Computed values

Experiment gives bulk WS2 (3R, R3m) a smallest direct gap of 2.06 eV (77 K, A exciton transition energy, exciton binding not added).
Q: What does DFT-LDA give for a two-dimensional structure of 3R-WS$_2$ (5 layers)?
A: The computed lowest direct band-gap energy E$_{dir}$ is 1.577 eV.

Experiment gives bulk PbSe0.5Te0.5 (alloy, Fm-3m) a band gap of 0.3 eV (300 K, optical gap).
Q: What does DFT (PBEsol) give for ordered PbSe$_{0.5}$Te$_{0.5}$ (11$\bar{2}$0) (R$\bar{3}$m) (4.4 Å film)?
A: The computed lowest direct band-gap energy E$_{dir}$ is 1.317 eV.

Q: What does PBE+D3(BJ) give for HfSSe (P3m1)?
A: The computed lowest direct band-gap energy E$_{dir}$ is 1.571 eV.

Task: estimate the LAK result for gamma-P$_3$N$_5$ (100) (Imm2) (3.9 Å film).
Answer: computed lowest direct band-gap energy E$_{dir}$ 0.291 eV

Task: estimate the DFT (PBE) result for Si$_2$CN$_4$ (Aea2).
Answer: computed lowest direct band-gap energy E$_{dir}$ 4.416 eV

Experimentally, bulk LaOBiS2 (layered BiS2-type, P4/nmm) has a band gap of 1.1 eV (ceramic, 300 K, ultraviolet photoemission).
Task: estimate the PBE+D3(BJ) result for a two-dimensional structure of tetragonal LaOBiS$_2$ (1 layer).
Answer: computed lowest direct band-gap energy E$_{dir}$ 0.898 eV

Experimentally, bulk Bi2Te2S (R-3m) has a band gap of 0.22 eV (polycrystal, from the Seebeck coefficient against temperature).
Q: What does HSE06@PBE give for a two-dimensional structure of Bi$_2$Te$_2$S (R3m) (2 layers)?
A: The computed lowest direct band-gap energy E$_{dir}$ is 0.962 eV.

Q: What does DFT (PBE) give for MgCd$_2$Te$_3$ (11$\bar{2}$0) (P3m1) (4.7 Å film)?
A: The computed lowest direct band-gap energy E$_{dir}$ is 2.200 eV.

Q: What does HSE06@PBE give for a (010) thin film of ordered In$_{0.5}$Al$_{0.5}$N (about 12 Å thick (on the ordered crystal's own axes))?
A: The computed lowest direct band-gap energy E$_{dir}$ is 2.225 eV.

In experiments on bulk BaTa2O6 (tetragonal, P4/mbm), the band gap is 3.8 eV.
Q: What does DFT-LDA give for BaTa$_2$O$_6$ (100) (Pbam) (12.2 Å film)?
A: The computed lowest direct band-gap energy E$_{dir}$ is 3.332 eV.

Task: estimate the PBE0@PBE result for a two-dimensional structure of ordered Hf$_{0.25}$Zr$_{0.75}$Se$_2$ (P$\bar{3}$m1) (2 layers).
Answer: computed lowest direct band-gap energy E$_{dir}$ 1.797 eV

Task: estimate the DFT-LDA result for a two-dimensional structure of MoSSe (P6$_3$mc) (2 layers).
Answer: computed lowest direct band-gap energy E$_{dir}$ 1.108 eV